Ag2HgSnTe2S2 in C2, #5; r2SCAN+rVV10; mean atomic volume: 28.2 Å³ per atom
calcium magnesium orthosilicate olivine, temperature: 300; PBEsol; κL along the c axis at 300 K from the phonon BTE with PBEsol: 7.33 W/mK [measured: thermal conductivity = 3.31 W/(m K) (polycrystal, 98.3% dense, 308 K, steady state on a machined disk)]
MnRu3 in P6_3/mmc, #194, (20-21) facet; r2SCAN; surface energy: 2.67 J/m^2
molysite (ferric chloride) in R-3, #148; r2SCAN+U+rVV10; B0: 20 GPa
CaCu6In6 in Immm, #71; r2SCAN; theoretical energy band gap: 0.00 eV
CsHg3Bi in Cmcm, #63, (131) facet; r2SCAN+rVV10; surface energy: 0.40 J/m^2
Fe3Pb in Pmmn, #59; r2SCAN; density: 10.07 g/cm^3; formation energy with respect to competing phases: 319 meV atom⁻¹; cohesive energy: 3.88 eV per atom; total DOS at the Fermi energy: 0.46 per eV per atom
Nb2AlC MAX phase in P63/mmc; r2SCAN; root-mean-square band velocity at EF: 5.71 10⁵ m/s; plasma frequency for light polarized along a: 5.57 eV; plasma energy along the b direction: 5.57 eV; plasma frequency for light polarized along c: 2.43 eV
MgZr2Rh3 in P-3m1, #164; r2SCAN; theoretical energy band gap: 0.00 eV
tau-MnAl in P4/mmm; r2SCAN; width of the photon-energy range with indefinite permittivity: 0.00 eV; C*: 4; CIELAB lightness: 76; a* value: 2; b* value: 4; minimum ħω_p over polarizations: 3.29 eV
Rb2Te3 in Pnma, #62; r2SCAN's bands fitted to HSE06's (with spin-orbit coupling); electronic band gap used (HSE06 hybrid functional, spin-orbit effects included): 1.37 eV
α-aluminum oxide; r2SCAN; mean atomic volume: 8.5 Å³ per atom [measured: volume = 8.50 Å³/atom (diffraction)]
Ag5Zn4Al in P4/mmm, #123; r2SCAN; transport spin polarization (negative if minority spins dominate): 0.00 %; smallest principal plasma frequency: 7.61 eV; plasma frequency maximized over polarization directions: 8.45 eV; ρλ: 10.2 10⁻¹⁶ Ω m²; best-axis ρλ product: 9.5 10⁻¹⁶ Ω m²; worst-axis ρλ product: 11.8 10⁻¹⁶ Ω m²
In5SnSb3Te in P1, #1, temperature: 300, grain: 20; Boltzmann equation in PET-MAD, on a structure that the potential relaxed and DFT didn't (remark: without scattering by electrons); bb component of the lattice thermal conductivity tensor at 300 K (BTE with MLIP force constants): 6.61 W/mK; κL along c at 300 K (MLIP-BTE): 6.68 W/mK; κl,avg (grain size 20 nm, 300 K, MLIP-BTE): 1.46 W/mK
MgHgSi2P4 in I-4, #82; perturbation theory (r2SCAN); electronic relative permittivity εel provided to AMSET: 9.7
LiAcBi in P4/nmm; r2SCAN+rVV10; density: 8.28 g/cm^3; formation energy with respect to competing phases: 36 meV atom⁻¹; cohesive energy: 3.55 eV per atom; total DOS at the Fermi energy: 0.19 per eV per atom
Gd3Y13O24 in P1, #1; r2SCAN (remark: the magnetic order is undecided); net magnetic moment μ: 0.17 Bohr magnetons per atom
MnSb2O4 in P4_2/mbc, #135, (110) facet; r2SCAN; valence band maximum below the vacuum level: 4.62 eV
Li4CuNi3(PO4)4 in Pm; r2SCAN+U, with HSE06's ε∞; static dielectric constant κ: 7.9
GaSiO3 in I41/a; r2SCANh; ε∞: 2.68; frequency of the lowest Γ-point optical mode: 4 cm^-1; maximum phonon frequency ω_max at Γ (with NAC): 1194 cm^-1
Cs2V5O13 in I4mm, #107; r2SCAN+U; ΔHf: -2.42 eV per atom
TmCuTe2 in P3m1, #156; r2SCAN; density: 7.35 g/cm^3; formation energy with respect to competing phases: 33 meV atom⁻¹
Mn2Pd4GaSb in P4/mmm, #123; r2SCAN, with independent particles; film extinction coefficient at 193 nm: 1.83; index of refraction of the film at 193 nm: 1.75; film thickness required to reach an optical density of 3 at 193 nm: 59 nm
GdCo3B2 in P6/mmm, #191; r2SCAN; theoretical energy band gap: 0.00 eV
In2Te in P-3m1; r2SCAN; B0: 27 GPa
Li4Ni3Ti3Sb2O16 in C2/m, #12; r2SCAN+U; net magnetic moment μ: 0.00 Bohr magnetons per atom
Ni5Ge in Cmme; r2SCAN; density: 9.32 g/cm^3; formation energy with respect to competing phases: 41 meV atom⁻¹; cohesive energy: 4.65 eV per atom; total DOS at the Fermi energy: 0.95 per eV per atom
La3ZrSb5 in P6_3/mcm, #193; r2SCAN+rVV10; ΔHf: -1.25 eV per atom
LaCuTe2 in P3m1; r2SCAN; ε∞ (r2SCAN): 10.29
CrP2O7 in P2_1, #4; r2SCAN+U; mean atomic volume: 12.4 Å³ per atom
Nd6TbTe8 in Fm-3m, #225; r2SCAN, harmonic; lowest optical phonon frequency ω_opt(Γ) in r2SCAN (< 0 if imaginary): 28 cm^-1; r2SCAN maximum zone-center phonon frequency without the nonanalytic correction: 150 cm^-1; r2SCAN frequency of the softest cell-doubling mode (imaginary shown as negative): 31 cm^-1; largest imaginary phonon frequency (r2SCAN, given as negative, 0 if none): 0 cm^-1; ω_max (r2SCAN): 152 cm^-1; avg. phonon freq. (DFT, r2SCAN): 97 cm^-1
PbGeS2 in R3m, #160, (10-14) facet; r2SCAN+rVV10; surface energy: 0.31 J/m^2